Tl₂O₃ [Ia-3], NM calculation by DFT-r2SCAN -> ρ_calc 10.18 g/cm³, cohesive energy of the solid 3.32 eV/atom, Fermi-level density of states 0.048 per eV per atom [observed: Tl2O3 (Ia-3): density 10.11 g/cm³, cohesive energy 3.12 eV per atom (heats of formation)]
MnZr₃(P₂O₇)₄ [P1], element: Mn by DFT-r2SCAN -> principal component of the electric field gradient at the manganese nucleus -2.99 10²¹ V/m², EFG asymmetry parameter η at Mn 0.19, CQ(⁵⁵Mn) 23.84 MHz, highest nuclear quadrupole resonance (NQR) frequency of manganese-55 7.10 MHz
La4Al3O10 [I4/mmm] by DFT-r2SCAN -> compression modulus 195 GPa
Ti2Se [Pnnm] by DFT-PBEsol -> G 80 GPa, Young's modulus of elasticity 202 GPa
Ta₂Be₃ [P-3m1] by DFT-r2SCAN -> heat of formation -0.17 eV/atom
Pd₃Cd [I4/mmm], (213) face by DFT-r2SCAN -> surface energy 1.47 J m-2
FeRh2Te4 [C2/m] by r2SCAN+rVV10 -> atomic volume 23.6 Å3/atom
MnFe₂Ga₃ [P4/mmm], (110) face by DFT-r2SCAN -> surface energy 1.38 J m-2
HfZrO4 [P21] by DFT-r2SCAN -> heat of formation -3.77 eV/atom
YPtSb [F-43m] by QSGW with the vertex -> QP energy gap at the vertex-corrected QSGW level 0.72 eV, minimum vertical gap Eg,dir at the vertex-corrected QSGW level 0.72 eV [observed: band gap 0.16 eV (high-temperature resistivity)]
CaYO(BO₃) [Pnma], (110) face by DFT-r2SCAN -> surface energy 0.91 J m-2
Hf5Ga3 [P63/mcm], partner: Ag(111), face: (0 0 1) by DFT-r2SCAN -> work of adhesion at the interface with Ag(111) calculated with the r2SCAN functional 2.31 J m-2, adhesion-to-cohesion ratio for contact with silver (111) at the r²SCAN level 1.28
Nb₅C₄ [I4/m] by DFT-r2SCAN -> heat of formation -0.67 eV/atom
HfSn2Se4 [R-3m], (0001) surface by r2SCAN+rVV10 -> IP 5.96 eV
Mg₃Ga₂Se₆ [R3] by DFT-HSE06 -> calculated minimum direct band gap 2.40 eV
AgMg₂InSe₄ [Pmn2₁] by DFT-HSE06 -> calculated minimum direct band gap 2.24 eV, calculated band gap in the presence of spin-orbit coupling 2.15 eV, ρ_calc 4.46 g/cm³, signed distance to the hull of all other phases (positive above) 5 meV per atom
AlZr3N2 [P63/mmc] by r2SCAN+rVV10 (remark: the magnetic order is undecided) -> total magnetic moment per atom 0.07 μ_B/atom
Rb₃In₂Sb₃ [Cmcm] by r2SCAN+rVV10 -> ρ_calc 4.83 g/cm³, signed distance to the hull of all other phases (positive above) 23 meV per atom, cohesive energy of the solid 2.52 eV/atom
Ce₄Pd₃Sb₈ [P-4m2], (102) face by DFT-r2SCAN -> surface energy 0.82 J m-2
Al7Ta16SbO48 [Fmmm] by DFT-r2SCAN -> ρ_calc 8.45 g/cm³, signed distance to the hull of all other phases (positive above) 112 meV per atom, cohesive energy of the solid 7.01 eV/atom
Hg₃BeSe₄ [P-43m], (110) face by r2SCAN+rVV10 -> surface energy 0.36 J m-2
Ca₂HfO₄ [Pbam] by DFT-r2SCAN -> G 76 GPa, Young's modulus of elasticity 192 GPa
Ni₇B₃ [P6₃mc], interstitial Be by DFT-r2SCAN (remark: with one B atom pushed out of its site) -> V(host + one Be atom) − V(host) 9.0 Å3
Sc₄Bi₃Te [Cmmm] by r2SCAN+rVV10 -> heat of formation -0.98 eV/atom